DFT results

* HfTiSi2 (space group Pmc21), (110) surface, 9.0 Å film: DFT (PBEsol) electronic density of states near the Fermi level (within about 0.2 eV) 0.739 states/eV per atom
* (11-20)-oriented GeSi5 surface (space group P3m1), slab thickness 3.9 Å, H-passivated: DFT (PBE) slab thickness between the outermost non-H nuclei 1.961 Å, d_min (non-H atoms only) 2.351 Å
* (11-20)-oriented Cu2Pt surface (space group P-3m1), 5.4 Å thick: DFT (PBEsol) work function φ 4.78 eV
* Bi2S3Sb2SeTe2 (space group Cm), sheet, 1L nanosheet: PBE+D3(BJ) mean nearest-neighbour distance 2.689 Å, vertical distance between the top and bottom atoms 7.035 Å, unit cell dimension a 4.006 Å, length of lattice vector b 14.45 Å
* beta-cristobalite silica (space group I-42d), neutral Si-site vacancy, 24-atom simulation cell: WC total spin magnetic moment of the cell 4 μ_B, max. atomic spin moment ms 0.508 μ_B
* PtSSe, sheet: PW91 (remark: doubtful) ionization potential 6.47 eV
* MgCdIn4O8 (space group F-43m): DFT (PBE) Voigt–Reuss–Hill shear modulus 50.13 GPa, Hill-averaged Young's modulus 133.0 GPa, ω_max(Γ) of the simulation cell 589.0 cm⁻¹, mixing energy relative to MgIn2O4 and CdIn2O4 in the Fd-3m structure 10.07 meV/atom, ν_VRH 0.327, polycrystalline longitudinal sound velocity 5.614 km s⁻¹
* Cd3S2Se (space group P3m1), substitutional As on the S site (site 2 of 2), 1-in-8 replacement: r2SCAN+D3(BJ)-ATM (remark: doubtful: the moment doesn't fit the electron count, so bands are partly filled on this k-mesh) total spin magnetic moment of the cell 0.778 μ_B, max. atomic spin moment ms 0.227 μ_B
* copper aluminate (space group I41/amd), substitutional Sb on the Cu site, 1-in-4 replacement: DFT (PBEsol) unit cell dimension a 5.813 Å, unit-cell parameter c 8.177 Å, doped-site bond distance d_avg, averaged over the 4 nearest neighbours 2.057 Å, relative variation of the volume per atom 4.525 %
* Ge2SSe, sheet: HSEsol (remark: doubtful: it includes the strain energy of another functional's geometry) alloy formation energy referenced to the corresponding GeSe and GeS sheets 12.51 meV/atom
* HfO8Ti2Zr (space group P422): r2SCAN meta-GGA (remark: doubtful) direction-averaged hole mass mh (harmonic mean) 2.735 m_0
* 3R-molybdenum diselenide (space group R3m), sheet, 1L nanosheet: DFT (PBE) EA 3.70 eV
* Sn3Ge5 (space group P3m1): HSE06 hybrid DFT calculated energy separation between the highest filled and lowest empty states 0.000 eV
* SSeTa4 (space group P4mm): DFT (PBEsol) electronic density of states near the Fermi level (within about 0.2 eV) 0.518 states/eV per atom
* Mg (space group Cmcm): DFT (PBEsol) volume 22.5 Å³ per atom [expt.: Mg (P63/mmc): volume = 23.24 Å³/atom (diffraction)]
* NbO8TaV2 (space group C222): HSE06 hybrid DFT max. atomic spin moment ms 1.867 μ_B
* CGeSn2 (space group P63mc): DFT (PBEsol) lowest Γ-point phonon frequency excluding acoustic modes (imaginary reported as negative) 35.12 cm⁻¹
* rutile vanadium dioxide: DFT-LDA magnetic moment per atom 0.29 μ_B/atom
* lithium bismuthide, (0001) film, ~8 Å thick, outermost Li replaced by Ag: DFT (PBE) work function φ 3.32 eV
* HfSe2Te2Ti (space group Pm), sheet, 1L nanosheet: rev-vdW-DF2 electronic density of states near the Fermi level (within about 0.2 eV) 0.325 states/eV per atom
* In3Al3SbP3As2 (space group Cm): MACE-MPA-0+D3(BJ) (machine-learned potential) polycrystalline longitudinal sound velocity 5.066 km s⁻¹, speed of sound (shear waves, polycrystal) 2.599 km s⁻¹, Debye temperature ΘD from the average sound velocity 296.2 K
* Ga2TeSe (space group R3m), sheet, 1 layer: HSE06 hybrid DFT calculated min. direct gap 2.062 eV [expt.: GaTe0.5Se0.5 (alloy, monoclinic, C2/m): band gap = 1.8 eV (nanostructure, photoluminescence)]
* (001)-oriented HZO surface (space group P21), 5.3 Å thick: HSE06@PBE calculated band gap 3.74 eV
* GaAlAs2 (space group Pmn21), (110) surface, 10.8 Å film: DFT-LDA EA 4.09 eV
* B20 NiSi (space group P213), Pt substituting for Ni, 1 in 16: r2SCAN meta-GGA unit cell dimension a 4.494 Å, doped-site bond distance d_avg, averaged over the 7 nearest neighbours 2.500 Å, relative variation of the volume per atom 2.013 %
* AsHf2Ni8P3 (space group Amm2): PET-OMat-S (machine-learned potential) volume 12.4 Å³ per atom
* rock-salt CaSe (space group Fm-3m), (110) surface, 8.4 Å film: DFT (PBEsol) surface energy γ 0.85 J m⁻²
* (010)-oriented Si4TiZr surface (space group Amm2), 7.2 Å thick: DFT (PBE) (remark: doubtful: it includes the strain energy of another functional's geometry) surface energy γ 1.92 J m⁻²
* (11-20)-oriented GeSi2 surface (space group P3m1), slab thickness 7.8 Å, H-passivated: DFT (PBE) calculated band gap 1.22 eV
* δ-titanium nitride, neutral Ti-site vacancy, 32-atom simulation cell: DFT (PBEsol) electronic density of states near the Fermi level (within about 0.4 eV) 0.396 states/eV per atom
* CsTlP2S6 (space group Imm2), (100) surface, 7.1 Å film: DFT (PBEsol) surface energy γ 0.09 J m⁻²
* FeLiSTe (space group P3m1): DFT (PBE) volume 20.3 Å³ per atom